Simulation summary

With GGA-PBEsol, we obtain for PdAs2 [C2/c] a directional harmonic mean hole mass ⟨1/mh*⟩⁻¹ of 0.377 m₀.

Calculations on Hf2Zr2N3 [R3m] with GGA-PBE yield an electronic DOS in a window of about ±0.2 eV centered on the Fermi energy of 0.645 states/eV per atom.

With PET-OMat-S (machine-learned potential), we obtain for Ag2PdBr4 [P4/mmm] a heat of formation of -0.4 eV/atom.

With GGA-PBE, we obtain for a nanosheet of MoReS4 a lattice constant a of 3.139 angstrom, a unit-cell parameter b of 5.558 angstrom, an average nearest-neighbour interatomic distance of 2.396 angstrom and an out-of-plane distance between the outermost atoms of 3.273 angstrom.

Calculations on a sheet of SnPtSe4 (+1.5% biaxial strain in its plane) with optB88-vdW yield a VBM depth below vacuum of 5.8 eV.

With r²SCAN+D4, we obtain for Mg5ZnO6 [P-6m2] a directional harmonic mean hole mass ⟨1/mh*⟩⁻¹ of 2.921 m₀.

Calculations on Cs2AgBiBr6 [P4/mmm] (P4/mmm order with 67% unlike pairs) with GGA-PBEsol yield a volume per atom of 35 Å³ per atom.

Calculations on MgNi4S6 [R-3] with TPSS yield an electronic DOS in a window of about ±0.4 eV centered on the Fermi energy of 0.600 states/eV per atom.

With GGA-PBE, we obtain for Nb3AlC2 [P6_3/mmc] a density of 6.755 g/cm3, an average nearest-neighbour interatomic distance of 2.306 angstrom, a lattice constant a of 3.123 angstrom, a cell parameter along the c axis of 19.19 angstrom and an average first-shell bond length around the Nb site of 2.209 angstrom.

Calculations on B6P [R-3m] with GLLB-SC yield an electron band mass of 0.37 m₀.

With HSE06@PBE, we obtain for WSe2 [R3m] (on the lattice of WS2) a calculated Eg (direct) of 2.127 eV. When unstrained WSe2 (2H, P63/mmc) is measured, the smallest direct gap is 1.73 eV.

With MACE-MPA-0 (machine-learned potential), we obtain for Sc [P6/mmm] a shear modulus (VRH average) of 25.84 GPa, a Hill Young's modulus EH of 66.01 GPa, an E − E_hcp of 55.22 meV/atom, a Hill-averaged Poisson ratio of 0.277, a longitudinal sound speed in the polycrystalline material of 5.211 km s⁻¹ and a transverse sound velocity vt of the polycrystalline aggregate of 2.892 km s⁻¹. Experimentally, Sc (P63/mmc) has a shear modulus of 29.4 GPa (298 K), a Young's modulus of 79 GPa, a longitudinal speed of sound of 5.57 km/s (polycrystal, transducer transit time) and a transverse speed of sound of 3.07 km/s. Experimentally, Sc (α, P63/mmc) has a Poisson's ratio of 0.28.